We ran DD-PBE0+SOC on sodium indium oxide (NaInO2) (P63/mmc, #194) and found that its theoretical band gap is 4.50 eV. In experiments on NaInO2 (rhombohedral delafossite, R-3m), the band gap is 3.9 eV (powder, diffuse reflectance spectroscopy). We ran revPBE0 on chalcopyrite ZnGeSb2 (I-42d, #122) (-3% biaxial strain in the (001) plane) and found that its theoretical band gap is 1.06 eV. When Pb4P2IBr (P2/m, #10) (on the lattice of Ba4P2IBr) is calculated with r²SCAN (remark: doubtful: the gap is so narrow that the bands may be crossed or inverted), the theoretical band gap is 0.12 eV. We ran HSE on MgCu2SiS4 (I-42m) (+2.25% biaxial strain in the (001) plane) and found that its theoretical band gap is 2.86 eV. Experimentally, unstrained MgCu2SiS4 (orthorhombic, Pmn21) has a band gap of 3.2 eV. We ran GGA-PBEsol on Ba2Mg2Se3S (Pmm2) and found that its theoretical band gap is 1.87 eV. We ran DD-RSH-CAM on Ca2As3PN8 (P1) and found that its theoretical band gap is 4.83 eV. When barium gold antimonide (Ba2AuSb) (Amm2, #38) is calculated with vdW-DF3-opt1, the theoretical band gap is 0.00 eV. We ran HSE on magnesium indium gallium oxide (MgInGaO4) (R3m, #160) (-2% biaxial strain in the (0001) plane) and found that its theoretical band gap is 3.89 eV. When NaYSSe (R3m) is calculated with evGW0@PBEsol, the theoretical band gap is 3.44 eV. When ordered PbSe0.25Te0.75 (Pmmm, #47) is calculated with HSE, the theoretical band gap is 0.76 eV. When CaAgI5Br (P1, #1) is calculated with HSE, the theoretical band gap is 0.00 eV. We ran WC on tin cadmium sulfide (SnCdS2) (P3m1, #156) (on the lattice of SnHgS2) and found that its theoretical band gap is 0.00 eV. When aluminum oxide (Al2O3) (P63/mmc, #194) (at 8 GPa) is calculated with rSCAN, the theoretical band gap is 5.58 eV. As measured, Al2O3 (phase not stated) at ambient pressure has a band gap of 8.8 eV. We ran HSE on rubidium lithium cadmium selenide (RbLiCdSe2) (I-4m2, #119) and found that its theoretical band gap is 2.44 eV. When ordered Mg0.25Hg0.75Se (P-43m, #215) is calculated with HSE03, the theoretical band gap is 0.58 eV. We ran GW (G0W0@HSE06) on CuAu-ordered CuAlSe2 (P-4m2, #115) (+1.6% uniaxial strain along [110]) and found that its theoretical band gap is 2.31 eV. Experimentally, unstrained CuAlSe2 (chalcopyrite, I-42d) has a band gap of 2.67 eV. When tantalum niobium carbide (TaNb2C3) (P-6m2, #187) is calculated with HSE, the theoretical band gap is 0.00 eV. We ran GGA-PBEsol on HfPb2GeO8 (Cmm2, #35) and found that its theoretical band gap is 0.24 eV. When Pd5Al (C2/m) (on the lattice of Pd5Sn) is calculated with HSE, the theoretical band gap is 0.00 eV. We ran r2SCANh on Y4GeO8 (C2/m, #12) and found that its theoretical band gap is 4.32 eV. When ordered Mg0.25Zn0.75Se (Pm, #6) is calculated with PBEsol+D3(BJ), the theoretical band gap is 1.73 eV. When lithium silver bismuth bromide (Li2AgBiBr6) (R3, #146) is calculated with HSE, the theoretical band gap is 3.61 eV. When potassium silver telluride (KAgTe) (P4/nmm, #129) is calculated with r2SCAN+D3(BJ), the theoretical band gap is 1.24 eV. When La2C2SO (Cm) is calculated with RS-DDH+SOC, the theoretical band gap is 3.65 eV. When calcium silver selenide (CaAg2Se2) (P-3m1, #164) (on the lattice of SrAg2Se2) is calculated with N12-SX, the theoretical band gap is 1.33 eV. When WTi2S2Se4 (Cm, #8) is calculated with r2SCAN+D3(BJ), the theoretical band gap is 0.00 eV. When SiGe (Imm2) (at 1.5 GPa) is calculated with WC, the theoretical band gap is 0.00 eV. When Si0.5Ge0.5 (alloy, amorphous) is measured, the optical gap is 1.45 eV (film, hydrogenated a-Si,Ge:H, about 50 at.% Ge, glow discharge, Tauc plot). We ran HISS on magnesium cadmium zinc sulfide (Mg3Cd2ZnS6) (P3m1, #156) and found that its theoretical band gap is 3.29 eV. When MgGa2SiN4 (I-42m, #121) (+3% biaxial strain in the (001) plane) is calculated with HSE, the theoretical band gap is 3.91 eV. When yttrium scandium aluminum oxide (YScAl2O6) (R-3, #148) is calculated with mBEEF, the theoretical band gap is 5.41 eV. We ran r2SCANh on CO2 (P42/mnm, #136) (at 2 GPa) and found that its theoretical band gap is 8.13 eV. When A15 Nb3Rh (+1.5% biaxial strain in the (001) plane) is calculated with DFT-LDA, the theoretical band gap is 0.00 eV. Experiment gives unstrained Nb3Rh (A15, Pm-3n) a band gap of 0 eV (a metal, no gap).